Calculated properties

Cd3Se2Te (P3m1) (+3% biaxial strain in the (0001) plane) was studied in rSCAN, where its computed smallest direct gap equals 0.609 eV. CoRuAu2 (I-4m2) (on the lattice of RuRhAu2) was studied in r2SCAN, where its net magnetic moment equals 1.06 μB per atom. RbYS2 (R-3m) (at 0.5 GPa) was studied in PBEsol, where its change in volume equals -1.040 %. HfCo$_2$Si$_2$ (I4/mmm, no. 139) (+1.5% biaxial strain in the (100) plane) was studied in r2SCAN, where its density of states within about 0.2 eV of the Fermi level equals 0.423 states/eV per atom, its energy relative to the unstrained cell equals 6.700 meV/atom and its mean in-plane stress, positive in tension equals 5.405 GPa. Within PBEsol+SOC, Pt$_2$FeSc (C2/m, no. 12) is found to have a density of states within about 0.4 eV of the Fermi level of 0.835 states/eV per atom, a largest spin moment on one atom of 2.697 μB and a largest orbital moment on one atom, in size of 0.105 μB. VRbBr$_6$ (C2/m, no. 12) was studied in PBEsol (remark: without LO-TO splitting), where its highest zone-center phonon frequency equals 224 cm⁻¹. Zn$_2$RuLa$_3$ (P4/mmm, no. 123) was studied in TPSS, where its formation energy equals -0.19 eV per atom. Within OFR2, WHfO$_4$ (Cmmm, no. 65) is found to have a volume of 11.8 Å³ per atom. Be4Se3O (P-43m) was studied in LDA (remark: without LO-TO splitting), where its highest zone-center phonon frequency equals 657 cm⁻¹. Within PBEsol, Nb$_6$TiZr$_2$ (Fmmm, no. 69) (at 6 GPa) (remark: without LO-TO splitting) is found to have a highest zone-center phonon frequency of 199 cm⁻¹. CuBaSi (P$\bar{6}$m2, no. 187) was studied in r2SCAN, where its volume equals 25.1 Å³ per atom. In the lab, SO2 (Aea2) at ambient pressure shows a volume of 18.45 Å³/atom (143 K, diffraction). Within PET-OMAD-S+D3(BJ) (machine-learned potential), SO$_2$ (Aea2, no. 41) (at 2 GPa) is found to have a volume of 14.8 Å³ per atom. Within r2SCAN, HgPbSn2Te4 (P2/m) (remark: without LO-TO splitting) is found to have a highest zone-center phonon frequency of 117 cm⁻¹. TiSiC2 (P-4m2) (-1.5% uniaxial strain along [110]) was studied in PET-MAD-S 1.6 (machine-learned potential), where its volume equals 11.6 Å³ per atom. wurtzite SiC (-1.5% uniaxial strain along [0001]) was studied in SevenNet-0 (machine-learned potential), where its energy relative to the unstrained cell equals 2.719 meV/atom and its uniaxial stress, positive in tension equals -5.574 GPa. In6TeS5 (Cm) was studied in r2SCAN+D3(BJ), where its mean distance from Te to its 3 nearest neighbours equals 2.799 Å and its mean distance from S to its 3 nearest neighbours equals 2.533 Å.